First-principles data

formula; symmetry; case; functional; remark; result; measured
beta-Mo₂Bi₂O₉; -; -; BLYP; without LO-TO splitting; highest optical phonon frequency at Γ 888 cm⁻¹; -
L12 Pt₃Co; -; -; HSEsol; -; formation enthalpy -0.29 eV per atom; -
V₆O₁₃; C2/m; -; DFT (r2SCAN); -; "cell length a 11.866 angstrom; b 3.656 angstrom; cell parameter along the c axis 10.131 angstrom; beta 100.76 degrees"; a = 11.922, b = 3.68, c = 10.138 Å (on the paper's own axes)
spinel ZnCr2S4; Fd-3m; -; HSE06+D3; D3 may have made this false; atomic volume 17.7 Å^3/atom; volume = 17.78 Å³/atom (diffraction)
MnSiO3; P21/c; -; MS2; in its own antiferromagnetic order; net magnetic moment μ 0.00 μ_B/atom; -
alpha-TeO₂; P4₁2₁2; -; DFT-PBEsol; -; atomic volume 14.6 Å^3/atom; volume = 14.70 Å³/atom (diffraction)
InSb₂Se₄Br; C2/m; -; HSEsol; -; calculated energy band gap 1.56 eV; band gap = 1.35 eV (UV-vis diffuse reflectance)
chalcopyrite SnCdAs₂; -; -; hybrid DFT (HSE06); -; atomic volume 28.5 Å^3/atom; -
orthorhombic Cu₃YBa₂O₇; -; -; r²SCAN+D3; -; "cell length a 3.807 angstrom; b 3.858 angstrom; cell parameter along the c axis 11.561 angstrom"; a = 3.812, b = 3.881, c = 11.63 Å (diffraction, on the paper's own axes)
rock-salt RbCl; Fm3̄m; -; PBE0; -; "second-order elastic constant C33 34.2 GPa; second-order elastic constant C44 5.3 GPa; second-order elastic constant C66 5.3 GPa"; C44 = 4.8 GPa (rocksalt)
filled skutterudite Os₄CeP₁₂; -; -; SCAN; -; B_0 194 GPa; bulk modulus = 150 GPa (filled skutterudite, LaFe4P12 type, x-ray diffraction)
orthorhombic LaGaO3; Pnma; -; optB86b-vdW; -; formation enthalpy -2.88 eV per atom; -
Mo₅Ge₃; P6₃/mcm; -; RPBE; -; atomic volume 15.7 Å^3/atom; -
inverse Heusler Fe2CoSi; F-43m; -; rVV10; -; "spin moment at the Fe site 2.60 μB; spin moment at the Co site 1.08 μB"; -
CdMoTeO6; P-421m; -; DFT (r2SCAN); -; atomic volume 14.2 Å^3/atom; volume = 14.07 Å³/atom (293 K, diffraction)
rutile MgF2; P42/mnm; -; r²SCANh; -; B_0 107 GPa; bulk modulus = 101.5 GPa (rutile, single crystal, 293 K, adiabatic, Hill average from single-crystal constants, ultrasonic pulse)
defect chalcopyrite HgGa2S4; I-4; -; PBE0; -; calculated minimum direct energy gap 3.33 eV; smallest direct gap = 2.84 eV (thiogallate, 300 K, optical)
Sc2Al; P63/mmc; -; optB86b-vdW; -; formation enthalpy -0.37 eV per atom; -
α-MoNa₂O₄; -; -; vdW-DF-cx; -; calculated energy band gap 4.41 eV; optical gap = 4.57 eV (absorption edge from [F(R)hv]^2 plot, UV-Vis diffuse reflectance)
zinc-blende InP; -; -; PET-OMat, Reuss's bound at 300 K, on a structure that the potential relaxed and DFT didn't; -; B_0 57 GPa; bulk modulus = 72.5 GPa
pyrite-type MnS₂; -; -; DFT-PBEsol; -; atomic volume 13.4 Å^3/atom; volume = 18.76 Å³/atom (diffraction)
α-Li₃BO₃; -; -; r²SCAN+rVV10; -; "cell length a 3.220 angstrom; b 9.125 angstrom; cell parameter along the c axis 8.248 angstrom; beta 100.81 degrees"; -
aragonite (CaCO₃); -; -; DFT (LDA); of the electrons alone, at long wavelengths; "refractive index n 1.74; n_max − n_min 0.179"; refractive index = 1.63 (aragonite, at 589 nm, average over directions), size of the birefringence = 0.156 (aragonite, at 589 nm)
ZnCu₂GeSe₄; I4̄; -; r²SCANh; -; calculated minimum direct energy gap 1.02 eV; band gap = 1.38 eV (powder, diffuse reflectance)
Al₁₄Ca₁₂O₃₃; I4̄; -; revPBE; -; calculated minimum direct energy gap 2.15 eV; Al14Ca12O33 (I-43d): band gap = 6.5 eV (undoped insulator, to cage conduction band)
demicheleite-(I) (BiSI); -; -; B3LYP; it relaxed far from the starting structure; calculated energy band gap 2.98 eV; optical gap = 1.56 eV (light polarised E parallel to c)
Ni₃TeO₆; R3; -; LAK; -; "longitudinal acoustic velocity (v_L) 6.73 km/s; shear-wave speed 3.58 km/s; Debye characteristic temperature 541 K"; -
Na₂O₂; P6̄2m; -; DFT-PBEsol; -; atomic volume 12.3 Å^3/atom; volume = 12.48 Å³/atom (diffraction)
CrCuO₂; R3̄m; cell and ions relaxed in r2SCAN+U; RPA; "Reuss's bound; only a stand-in for this quantity"; B_0 157 GPa; bulk modulus = 156.7 GPa (powder, high-pressure X-ray diffraction)
stannite Cu2CdSnSe4; I-42m; -; DFT-PBE; -; "cell length a 5.916 angstrom; cell parameter along the c axis 11.601 angstrom"; a = 5.826 Å (tetragonal)
tetragonal Pb₂CsBr₅; -; -; revPBE+D3; -; "cell length a 8.495 angstrom; cell parameter along the c axis 15.214 angstrom"; a = 8.48, c = 15.25 Å (body-centered tetragonal, 300 K)
CuCsS₆; P1̄; based on the r²SCAN-rVV10 crystal structure; DD-RSH-CAM with spin-orbit coupling; -; calculated energy band gap 2.67 eV; band gap = 2.2 eV